According to DFT (r2SCAN), Bi2Sn3Te6(0001) surface (space group R-3m, #166) has an ionization potential of 4.8 eV. According to DFT-PBEsol, Ni8GaAs2 (space group Immm, #71) has a formation energy of -0.3 eV/atom. According to revTPSS, W7Mo (space group R-3m, #166) has a density of 18.37 g/cm³ and a states at Fermi level of 0.41 per eV per atom. At the DFT (r2SCAN) level, the (01-12) surface of CaTi2N3 (space group P-3m1) (slab: large) shows an adsorption energy of F by r2SCAN of -2.185 eV. At the DFT (r2SCAN) level, Ir3Al4 (space group Pnma, #62) (ISPIN = 1) shows a density of 10.69 g/cm³, a cohesive energy of 5.84 eV/atom and a states at Fermi level of 0.45 per eV per atom. According to DFT (r2SCAN), TbNi2P2 (space group I4/mmm, #139) has a volume of 14 Å³/atom. Experimentally, it has a volume of 14.01 Å³/atom (diffraction). At the r2SCAN+rVV10 level, monoclinic cobalt metavanadate(001) surface shows a semilocal ionisation energy of 5.85 eV and a semilocal electron affinity of 4.51 eV. According to hybrid DFT (HSE06), In2GeTe (space group I-42d, #122) has a calculated least direct gap of 0.39 eV, a density of 5.45 g/cm³ and an energy above competing phases of 10 meV/atom. At the DFT-PBEsol level, the (100) surface of YAlO3 (space group Pnma) shows a surface energy of 1.6 J/m2. According to DFT (r2SCAN), Sc8Te(110) surface (space group I4/mmm, #139) (remark: on the Sc2Te side of (110), with the saddle 0.32 eV below the gas) has a barrier to splitting gaseous NH3 in r2SCAN of 0.00 eV. According to DFT (r2SCAN), Zr3TiAs4 (space group P3m1) has a formation energy of -1.3 eV/atom. According to r2SCAN+rVV10, Sc4SbTe3 (space group R-3m, #166) has a bulk modulus of 69 GPa.